Simulation summary

## SnSi3 [Imm2], +1.6% uniaxial strain along [001]
HSE06 results
theoretical direct band gap: 0.659 eV
strain energy: 2.570 meV/atom
axial stress under uniaxial loading (tensile positive): 2.212 GPa

## HfZrO4 [I-4m2], +1.5% biaxial strain in the (001) plane
HSE06 results
theoretical direct band gap: 5.802 eV

## bct Si [I4/mmm, no. 139], uniaxial ε_[001] = +1.5%, ε⊥ = 0
LDA results
remark: doubtful: the gap is so narrow that the bands may be crossed or inverted
theoretical direct band gap: 0.075 eV
measured: Si (Fd-3m): smallest direct gap 3.29 eV (at 300 K, by electroreflectance, on a single crystal)

## Al2MgS4 [R-3m, no. 166]
HSE06+D3(BJ) results
theoretical direct band gap: 3.279 eV
measured: Al2MgS4 (Pnma): optical gap 4.33 eV (at 13 K, by optical absorption, on a single crystal)

## BaZnS2O8 [R-3]
DD-r2SCANH results
theoretical direct band gap: 9.814 eV

## AuBa2Sb [R-3m, no. 166]
DD-r2SCANH results
theoretical direct band gap: 1.420 eV

## Ag2GeS2Te [Cmc2_1, no. 36], +4.5% [010]/[001] shear strain
HISS results
theoretical direct band gap: 1.934 eV
strain energy: 2.662 meV/atom
shear component of the stress tensor: 0.746 GPa

## baddeleyite TiO2
TM results
theoretical direct band gap: 2.504 eV
measured: TiO2 (anatase, I41/amd): smallest direct gap 3.5 eV

## LuOI [P4/nmm, no. 129], in the unit cell of LaOI
DD-r2SCANH results
theoretical direct band gap: 4.883 eV

## As2O3 [P31c, no. 159], at p = 7.5 GPa
HSE06 results
theoretical direct band gap: 3.572 eV
measured: As2O3 (monoclinic, P21/c) at ambient pressure: band gap 4.0 eV

## NiTiSrAs2 [I-4m2, no. 119]
HSE06 results
remark: doubtful
theoretical direct band gap: 0.600 eV

## Bi2CaO6 [P-31m, no. 162], in the unit cell of SrBi2O6
mBJ results
theoretical direct band gap: 2.548 eV

## Sr3SeO6 [R-3, no. 148]
rev-vdW-DF2 results
theoretical direct band gap: 3.006 eV

## SnCd2SiP4 [I-4, no. 82]
HSE06 results
theoretical direct band gap: 1.968 eV

## Zn4Mg3S5Se2 [R3m, no. 160], +3.6% [0001]/[11-20] shear strain
LMBJ results
theoretical direct band gap: 3.370 eV

## ZnGeO3 [R32, no. 155], in the unit cell of ZnSnO3
HISS results
theoretical direct band gap: 3.777 eV

## GaTe [Fmm2, no. 42]
r2SCAN+D3(BJ) results
theoretical direct band gap: 1.181 eV
measured: GaTe (P63/mmc): smallest direct gap 1.45 eV (film, optical transmission)

## YTlS2 [R-3m]
HSE06 results
theoretical direct band gap: 3.266 eV

## InAlRaTe4 [I222, no. 23], +2.4% strain applied along the [100] axis
PBEsol+SOC results
theoretical direct band gap: 1.405 eV

## HgPb2Mg3S6 [P3m1, no. 156]
HSE06 results
theoretical direct band gap: 2.269 eV

## SnSi2 [I-4m2, no. 119]
LMBJ results
theoretical direct band gap: 0.812 eV

## Al2GaBP4 [Pmm2, no. 25], at p = 4.5 GPa
RS-DDH results
theoretical direct band gap: 1.489 eV

## RuHfI6 [P-31m, no. 162], -0.75% biaxial strain parallel to (0001)
HISS results
theoretical direct band gap: 3.277 eV

## TlLiS [P3m1, no. 156], +1.12% [0001]/[1-100] shear strain
AM05 results
theoretical direct band gap: 1.924 eV

## Pb2SrO2Cl2 [C2/m, no. 12]
LDA results
theoretical direct band gap: 2.394 eV

## SnZnF6 [R-3, no. 148], -3% biaxial strain parallel to (0001)
HSE06 results
theoretical direct band gap: 6.386 eV

## GaAlNP [P1, no. 1], +0.75% strain applied along the [100] axis
mBJ results
remark: doubtful: the gap is so narrow that the bands may be crossed or inverted
theoretical direct band gap: 0.071 eV

## ilmenite-type MgSiO3, +2.25% [11-20]/[0001] shear strain
DD-RSH-CAM results
theoretical direct band gap: 10.49 eV
measured: unstrained MgSiO3 (enstatite, Pbca): band gap 8.8 eV (300 K, normal-incidence specular reflectance)

## PtSn3S6Se2 [P3m1, no. 156], uniaxial ε_[11-20] = +2.4%, ε⊥ = 0
HSE12 results
theoretical direct band gap: 2.250 eV

## Cu2SiCl6 [R3]
rVV10 results
theoretical direct band gap: 1.244 eV

## AlIn3PAs3 [R3m, no. 160], +1.5% strain applied along the [1-100] axis
r²SCAN results
theoretical direct band gap: 0.661 eV

## BiScO4 [C2/c, no. 15], in the unit cell of YBiO4
r2SCAN+rVV10 results
theoretical direct band gap: 1.157 eV